Simulation summary

Q: What does MACE-MPA-0 (machine-learned potential) give for WTiO4 in Cmmm, no. 65 (+3% (010) biaxial strain) (remark: doubtful: it relaxed to a cell whose proportions differ from the given one's by over 8%)?
A: The V/N is 12.0 Å^3/atom.

Task: estimate the rev-vdW-DF2 result for SnGeSb8Te14 in P2/m, no. 10.
Answer: E_form -0.15 eV atom⁻¹

Task: estimate the LDA result for CSi2O6 in C222, no. 21 (at p = 2 GPa).
Answer: electron band mass 0.55 m_e

Task: estimate the PBE+U result for K2LiCo3F12 in C2/m, no. 12.
Answer: unit cell dimension a 12.13 angstrom, unit cell dimension b 7.351 angstrom, lattice constant c 7.103 angstrom and β (conventional cell) 122.7 degrees

Task: estimate the PBE result for CsCu3S2 in P-3m1, no. 164 (under uniaxial strain of -3% in the [1-100] direction).
Answer: static εr 7.0

Q: What does r2SCAN give for ReO3-type WO3?
A: The Voigt-Reuss-Hill Poisson ratio ν_VRH is 0.274, the polycrystalline longitudinal elastic wave velocity vl is 7.914 km s⁻¹, the polycrystalline shear wave velocity is 4.415 km s⁻¹ and the Debye temperature ΘD from the average sound velocity is 610.2 K.
Experiment gives WO3 (phase not stated) a Debye temperature of 380 K (1 to 55 K, calorimetric, heat capacity).

Task: estimate the PBEsol result for MnFe2Ni3 in P4/mmm, no. 123 (+1% (001) biaxial strain).
Answer: unit cell dimension a 2.477 angstrom, lattice constant c 10.60 angstrom, density 8.748 g/cc, ⟨dNN⟩ 2.473 angstrom, smallest first-neighbour distance of iron 2.477 angstrom and largest Fe–ligand distance in the first coordination shell 2.507 angstrom

Q: What does PBE give for WMoSe2Te2 in Imm2, no. 44 (uniaxial strain ∥ [001]: +3%, transverse dimensions constant)?
A: The directionally averaged hole effective mass (harmonic mean) is 1.034 m_e.

Q: What does r2SCAN give for fcc Cu (under uniaxial strain of +1.6% in the [110] direction)?
A: The V/N is 11.6 Å^3/atom.
Experimentally, unstrained Cu (Fm-3m) has a volume of 11.81 Å³/atom (diffraction).

Q: What does PBE give for LiCH3O3 in Pna21 (at 4 GPa)?
A: The theoretical minimum vertical band gap is 5.170 eV.

Task: estimate the PBE result for PbSn4Se5 in I4/mmm, no. 139.
Answer: V/N 28.2 Å^3/atom

Q: What does LDA give for Mn2Al2PbSi in P4mm?
A: The E_form is 0.02 eV atom⁻¹.

Q: What does PBEsol give for Ca4In2Mn2O11 in P4/mmm (remark: not the ground state)?
A: The net magnetization is 0.32 μ_B/atom.

Task: estimate the r2SCAN result for Mg2HgIn2Pb in Pm, no. 6.
Answer: theoretical VBM–CBM gap 0.00 eV

Q: What does PBEsol give for InAs in Fm-3m (on the lattice of InSb)?
A: The ⟨dNN⟩ is 3.018 angstrom and the average As-site bond length (6 nearest neighbors) is 3.018 angstrom.

Task: estimate the rev-vdW-DF2 result for CsCl-type CoAl.
Answer: density of states within about 0.2 eV of the Fermi energy 0.429 states/eV per atom, average Fermi velocity 3.195 10⁵ m/s and relative energy vs. the Cm polymorph -238.9 meV atom⁻¹